monoclinic Li2SO4 / GW (G0W0 from r2SCAN) / calculated band gap: 10.21 eV
CsZr2P3 [P-3m1] / r2SCAN+rVV10 / volume: 23.8 Å³ per atom
NbMoO5Cl [P21/m] / r2SCAN+rVV10 / magnetic moment: 0.00 μB per atom
K3Al2As3 [F-43m] / r2SCAN+rVV10 / volume: 38.7 Å³ per atom; vs lab value: K3Al2As3 (P21/m): volume = 27.73 Å³/atom (293 K, diffraction)
BaNiGa2 [Cmcm], (0 0 1) surface plane, no spin / r²SCAN / surface energy: 0.88 J/m²
La3Ni2Cu2Zn4 [Immm], (011) surface / r²SCAN (remark: on (011), nearest to Cu and Ni) / energy of CH4's fragments side by side in r2SCAN: -0.28 eV
CaNiSi2 [Cmcm], (1 3 0) surface plane, no spin / r²SCAN / surface energy: 1.26 J/m²
Ce2Os [I4/mmm] / GGA-PBE / formation energy: -0.12 eV per atom
ScAg2In [Fm-3m], (1 1 1) surface plane / r2SCAN+rVV10 / surface energy: 1.50 J/m²
TbPd2P2 [I4/mmm], H_i center / r²SCAN (remark: 4f moments left out) / binding energy of one added H atom: -1.02 eV / volume that one added H atom takes up: 10.0 Å³ / change of the cell's net moment with one H atom added: 0.00 μB
Th3Ni3Sb4 [I-43d], (1 1 0) surface plane, no spin / r2SCAN+rVV10 / work function: 4.24 eV
GaSb, doped with 10^17.6 cm⁻³ Si and 10^19.2 cm⁻³ B, grown at 625 °C with anion share 0.5 and 10^−2 bar of hydrogen, annealed at 450 °C / VASP (PBEsol) / log10 of the holes per cm³: 19.65 / acceptor level: 0.0101 eV / log10 of the compensating charge per cm³: 14.55 / supersaturation: 0.855 eV